Calculations on O6 Pb2 Sc1 Ta1 (Amm2) (-0.5% uniaxial deformation along [001]) with r2SCAN+rVV10 yield a cell volume per atom of 14 Å³ per atom.
With PBEsol, we obtain for Ge1 Li2 S3 (Cmc21) a cell volume per atom of 20 Å³ per atom.
With rSCAN, we obtain for MgCdGe2O6 (R3) (at 6 GPa) a cell volume per atom of 10 Å³ per atom.
With PET-MAD-S 1.6 (machine-learned potential), we obtain for Ba2ZnN2 (I4/mmm) a cell volume per atom of 22 Å³ per atom. In experiments on it, the volume is 22.51 Å³/atom (diffraction).
With PBE, we obtain for ordered TiSi0.625Ge0.375 (Pm) (+1% uniaxial deformation along [010]) a cell volume per atom of 16 Å³ per atom.
With PBEsol, we obtain for sinoite (Si2N2O) ((001) in-plane biaxial strain of -3%) a cell volume per atom of 11 Å³ per atom. In experiments on unstrained Si2N2O (Cmc21), the volume is 11.82 Å³/atom (diffraction).
With SevenNet-l3i5 (machine-learned potential), we obtain for Nb (Im-3m) (at 4 GPa) a cell volume per atom of 18 Å³ per atom. Experiment gives Nb (Im-3m) at ambient pressure a volume of 17.98 Å³/atom (diffraction).
Calculations on C2 N3 Nb3 Ta2 (Amm2) with PBE yield a cell volume per atom of 11 Å³ per atom.
With PBEsol, we obtain for B1 Ca1 Ge1 N1 (P4/nmm) a cell volume per atom of 14 Å³ per atom.
Calculations on InAlPAs (Pmm2) (-2% uniaxial strain along [100]) with PBEsol yield a cell volume per atom of 24 Å³ per atom.
Calculations on rhombohedral BaTiO3 (R3m) (pressure: 6 GPa) with LDA yield a cell volume per atom of 12 Å³ per atom. Measurements on BaTiO3 (R3m) at ambient pressure find a volume of 12.83 Å³/atom (diffraction).
With LDA, we obtain for zinc blende GaSb a cell volume per atom of 28 Å³ per atom.
With PBE, we obtain for Ag1 Al2 Ni1 (R3m) a cell volume per atom of 15 Å³ per atom.
With SevenNet-l3i5 (machine-learned potential), we obtain for Ag4 In1 (P-6m2) ((0001) in-plane biaxial strain of +3.6%) a cell volume per atom of 20 Å³ per atom.
With PET-OMat-S (machine-learned potential), we obtain for Ag1 Ir1 Mo1 Ti1 (Pmm2) a cell volume per atom of 16 Å³ per atom.
With PBEsol, we obtain for As1 Ba2 O6 Ta1 (P4/mmm) a cell volume per atom of 14 Å³ per atom.
Calculations on ScAgO3 (P63cm) (at 8 GPa) with LDA yield a cell volume per atom of 11 Å³ per atom.
Calculations on ordered Ga0.5In0.5Sb (P3m1) ((0001) in-plane biaxial strain of +1%) with PET-OMat-S (machine-learned potential) yield a cell volume per atom of 34 Å³ per atom.
With PBEsol, we obtain for In1 O3 Sc1 (R3c) (pressure: 12 GPa) a cell volume per atom of 11 Å³ per atom.
With PBEsol, we obtain for ordered LiTa0.5Nb0.5O3 (C2/m) a cell volume per atom of 12 Å³ per atom.
Calculations on ordered Mg0.25Zn0.75S0.75Te0.25 (P3m1) (+3% uniaxial deformation along [11-20]) with PBEsol yield a cell volume per atom of 22 Å³ per atom.
With PBEsol+D3(BJ), we obtain for ordered In0.5Ga0.5P0.5Sb0.5 (Pmm2) ((100) in-plane biaxial strain of +2.4%) a cell volume per atom of 27 Å³ per atom.
With Stillinger-Weber (force field), we obtain for Hg3SeTe2 (P3m1) (-1.2% uniaxial strain along [0001]) a cell volume per atom of 32 Å³ per atom.
With SevenNet-l3i5 (machine-learned potential), we obtain for wurtzite SiC (initialized in the wurtzite phase) a cell volume per atom of 11 Å³ per atom. When it is measured, the volume is 10.34 Å³/atom (diffraction).
With r2SCAN, we obtain for Ag3 Fe1 (Fm-3m) a cell volume per atom of 16 Å³ per atom.
Calculations on ordered NaAg4Te1.5Se1.5 (Pmm2) with MACE-MPA-0 (machine-learned potential) yield a cell volume per atom of 25 Å³ per atom.
With MACE-MPA-0 (machine-learned potential), we obtain for Bi1 Ca2 Nb1 O6 (P4/mmm) a cell volume per atom of 15 Å³ per atom.
Calculations on Mg5ZnO6 (C2/m) with LDA yield a cell volume per atom of 9 Å³ per atom.
With PBEsol, we obtain for InGa2As2P (P3m1) a cell volume per atom of 24 Å³ per atom.
With PET-MAD-S 1.6 (machine-learned potential), we obtain for ordered In0.75Al0.25As (Cm) a cell volume per atom of 27 Å³ per atom.
With MACE-MPA-0+D3(BJ) (machine-learned potential), we obtain for ordered In0.5Ga0.25Al0.25Sb (Fmm2) ((001) in-plane biaxial strain of +0.75%) a cell volume per atom of 32 Å³ per atom.
Calculations on Ge4 Ni3 Pt1 Ru3 (P3m1) with PBEsol yield a cell volume per atom of 14 Å³ per atom.